Crystal  Space group  System  Method  Remark  Result  experiment
FeNi₂Ga  P4/mmm, no. 123  -  HSE06  -  net magnetic moment μ 1.0 μ_B/atom  FeNi2Ga (orthorhombic martensite): saturation moment per atom 0.792 μB (5 K)
ordered CdSe₀.₈Te₀.₂  R3m, no. 160  +1% (112̄0) biaxial strain  PET-MAD-S 1.6 (machine-learned potential)  -  cell volume per atom 30 Å³/atom  -
Ag₃Ni₂F₇  I4/mmm, no. 139  pressure: 16 GPa  BEEF-vdW  -  cell volume per atom 12 Å³/atom  -
C₁₂H₉NOS₂  P2₁/c, no. 14  pressure: 1 GPa  r2SCAN+D3(BJ)  -  length of lattice vector a 6.737 Å; unit-cell parameter b 6.902 Å; c 21.55 Å; theoretical density 1.641 g/cm^3; average nearest-neighbour interatomic distance 1.203 Å; d_min(H–first shell) 1.074 Å  -
Cd₂HgZnSe₄  Ima2, no. 46  -  r2SCAN  -  conduction-band effective mass 0.06 m_0  -
Al₈PAs₃Sb₄  C2, no. 5  -0.75% uniaxial strain parallel to [010]  MACE-MPA-0 (machine-learned potential)  -  cell volume per atom 26 Å³/atom  -
Sc₄FePd  P4/mmm, no. 123  -  PET-OMat-S (machine-learned potential)  -  Hill-averaged shear modulus GH 30.50 GPa; Young's modulus E in the Hill approximation 79.52 GPa; c11 125.9 GPa; c12 38.95 GPa; c13 51.78 GPa; c33 79.49 GPa  -
Ti₂Nb₃Cu₅  P4/mmm, no. 123  -  HSE06  -  formation energy from the elements 0.1 eV/atom  -
InAl₃P₂SbAs  Cm, no. 8  -1% (100) biaxial strain  optPBE-vdW  -  harmonic mean of the directional hole effective masses 0.242 m_0  -
S (sulfur)  R3̄, no. 148  pressure: 1.5 GPa  PET-OMat-S+D3(BJ) (machine-learned potential)  -  cell volume per atom 20 Å³/atom  S (R-3) at ambient pressure: volume 23.56 Å³/atom (183 K, diffraction)
Ag₂Zn₂AlGaTe₆  P1, no. 1  -  PBEsol  -  bulk modulus 49 GPa  -
Sc6Mn3AlGa2C3  C2/m  -2.4% uniaxial strain along [100]  r2SCAN  -  DOS near EF (about ±0.4 eV) 0.358 states/eV per atom; E_strain 5.679 meV atom⁻¹; uniaxial stress (tension positive) -4.984 GPa  -
C₇H₃F₂N  P2₁/m, no. 11  -  r2SCAN+D3(BJ)  -  length of lattice vector a 3.680 Å; unit-cell parameter b 7.484 Å; c 10.67 Å; theoretical density 1.575 g/cm^3; average nearest-neighbour interatomic distance 1.197 Å; conventional unit cell angle β 93.02 °  -
C₁₄H₁₆Cl₂N₂O₆  P1̄, no. 2  pressure: 2 GPa  LDA  doubtful  harmonic mean of the directional hole effective masses 3.695 m_0  -
zircon-type gadolinium vanadate  -  -2.4% uniaxial strain parallel to [001]  HSE06  -  net magnetic moment μ 1.2 μ_B/atom  -
V₂Sn₃S₆Se₄  P3m1, no. 156  +1% uniaxial strain parallel to [112̄0]  r2SCAN+D3(BJ)  -  spin polarization near EF 64.68 %; largest on-site spin moment 1.361 Bohr magnetons; E_strain -2.336 meV atom⁻¹; uniaxial stress (tension positive) -0.005 GPa  -
ordered Zr₂Te₂.₅S₀.₅  C2/m, no. 12  -  HSE06  doubtful  DOS near EF (about ±0.2 eV) 0.236 states/eV per atom  -
C14F8S2  P21/c  -  LDA  doubtful: it relaxed to a cell whose proportions differ from the given one's by over 8%  conduction-band effective mass 2.93 m_0  -
Ta₁₂Os₃Ru  I4/mmm, no. 139  -  r2SCAN  -  length of lattice vector a 6.415 Å; c 13.16 Å; theoretical density 17.43 g/cm^3; average nearest-neighbour interatomic distance 2.788 Å  -
CdGeAs₂ (cadmium germanium arsenide)  P4̄m2, no. 115  -  MN12-SX  -  computed Eg 0.0 eV  CdGeAs2 (I-42d): band gap 0.57 eV
HfMo₃Se₂Te₆  P3m1, no. 156  -  M06-SX  -  computed Eg 0.0 eV  -
Ti₃Sn  Pm3̄m, no. 221  -  PBEsol  -  cell volume per atom 17 Å³/atom  -
SnGeSi3  C2/m  -  revTPSS  doubtful  conduction-band effective mass 0.24 m_0  -
PPbF₇  P1̄, no. 2  -  HSE06  -  computed Eg 7.2 eV  -